First-principles data

According to LDA, orthorhombic W2N [Pmmn] has an average volume per atom of 11.8 Å^3/atom.
At the r2SCAN+D3(BJ)-ATM level, rocksalt SrO shows an average volume per atom of 17.0 Å^3/atom. In the lab, it shows a volume of 14.99 Å³/atom (diffraction).
At the r2SCAN level, Sc2HfLi [P4/mmm] shows an average volume per atom of 23.1 Å^3/atom.
According to PBEsol+D3(BJ), hexagonal LaSF [P-6m2] has an average volume per atom of 18.7 Å^3/atom. Experiment gives LaSF (P4/nmm) a volume of 18.96 Å³/atom (diffraction).